At the r2SCAN level, BaGa$_{2}$H$_{2}$ (P$\bar{3}$m1, No. 164) (+1.5% uniaxial strain along [0001]) shows a density of states within about 0.2 eV of the Fermi energy of 0.047 states/eV per atom, an energy relative to the unstrained structure of 0.600 meV atom⁻¹ and a uniaxial stress (tension positive) of 0.868 GPa.
At the EAM (force field) level, Fe$_{2}$CoNi (Cmmm, No. 65) shows a volume per atom of 11 Å3/atom.
According to PBE, W2TaSi6 (C2/m) has an avg. NN distance at the Ta site (10 neighbors) of 2.669 Å.
According to PBEsol, PtNi$_{5}$Si$_{3}$ (Amm2, No. 38) has a volume per atom of 12 Å3/atom.
According to PBE, a sheet of PtS2 has a computed direct gap E$_{g}$,dir of 1.892 eV.
According to PBE+D3(BJ), ordered SnS$_{1.5}$Se$_{0.5}$ (P3m1, No. 156) (+2% biaxial strain in the (0001) plane) has a volume per atom of 24 Å3/atom.
According to PBEsol, Cu3CSe (Amm2) has a density of states within about 0.2 eV of the Fermi energy of 0.497 states/eV per atom.
At the PET-OMAD-S (machine-learned potential) level, LiPd (P$\bar{6}$m2, No. 187) (+1.5% biaxial strain in the (10-10) plane) shows an energy relative to the unstrained structure of 2.915 meV atom⁻¹ and an average in-plane normal stress (+ tensile, − compressive) of 2.305 GPa.
According to AM05, a sheet of ordered InSbS$_{1.5}$TeSe$_{0.5}$ (on the lattice of Bi2Sb2S3Te2Se) (remark: doubtful) has an E$_{vac}$ − E$_{VBM}$ of 4.9 eV.
At the HSE06+D3(BJ) level, wurtzite InAs (P63mc) shows a computed direct gap E$_{g}$,dir of 0.514 eV. When InAs (wurtzite, P63mc) is measured, the band gap is 0.44 eV (nanostructure, 300 K, polarized photocurrent spectroscopy).
At the HSE06 level, a 2D form of NbMo2ReS8 (+3% in-plane biaxial strain) shows a computed direct gap E$_{g}$,dir of 1.462 eV.
According to WC, BaPbTi$_{2}$O$_{6}$ (Amm2, No. 38) (remark: doubtful) has an electron effective mass m* of 0.71 m₀.
According to revPBE, Cd$_{3}$B$_{2}$Pb$_{3}$C$_{2}$ (P$\bar{6}$m2, No. 187) (at 8 GPa) has a density of states within about 0.2 eV of the Fermi energy of 0.349 states/eV per atom.
At the PBE level, NaTlI$_{2}$ (P4/mmm, No. 123) shows a volume per atom of 36 Å3/atom.
According to SevenNet-l3i5+D3(BJ) (machine-learned potential), Y6TaNbO14 (C2/m) (remark: without LO-TO splitting) has an ω$_{max}$(Γ) of 838 1/cm.
At the RPBE level, a sheet of TiSTe (+1% biaxial strain in its plane) (remark: doubtful) shows a density of states within about 0.2 eV of the Fermi energy of 0.339 states/eV per atom.
At the PBE+D3(BJ) level, HfSnS$_{4}$ (P$\bar{3}$m1, No. 164) (+1% uniaxial strain along [11-20]) shows a mean strain normal to the load axis of -0.216 %.
According to PBEsol, Ga$_{2}$Al$_{2}$N$_{3}$As (Cm, No. 8) (+1% biaxial strain in the (010) plane) has a density of states within about 0.2 eV of the Fermi energy of 0.063 states/eV per atom.
According to PBEsol, MgZnO2 (P-4m2) (+1.8% shear strain between [110] and [001]) has a computed energy gap of 1.6 eV. Measurements on Mg0.5Zn0.5O (alloy) find a band gap of 4.5 eV (film).
According to PET-OMat-S (machine-learned potential), LiCuMn$_{2}$O$_{4}$ (P$\bar{1}$, No. 2) (-3.6% biaxial strain in the (001) plane) (remark: doubtful: the cells may differ in a second way, such as a distortion that only some of them made, so their differences needn't come from the stated change) has a volume per atom of 11 Å3/atom.
According to r2SCAN, Ba3ZrTi2O9 (P4mm) (-1% uniaxial strain along [001]) has a lattice parameter a of 4.091 Å, a unit cell dimension c of 12.07 Å, a mass per unit volume of 6.107 g/cc, a ⟨d$_{NN}$⟩ of 2.167 Å, a shortest O–X distance (X in the first shell) of 1.934 Å and a first-shell O bond distance (max.) of 2.137 Å.
According to MACE-MPA-0 (machine-learned potential), Nb$_{2}$Ti$_{2}$CN (Pm, No. 6) has an incompressibility of 216 GPa.
At the GW (G0W0 from PBE) level, Rb$_{2}$Mg$_{2}$SbBi (P4mm, No. 99) (on the lattice of K2Mg2SbBi) shows a computed direct gap E$_{g}$,dir of 1.353 eV.
At the MACE-MPA-0 (machine-learned potential) level, Pt$_{3}$NiGeSi$_{3}$ (Pm, No. 6) shows a Voigt–Reuss–Hill shear modulus of 64.23 GPa and an E$_{VRH}$ of 171.3 GPa.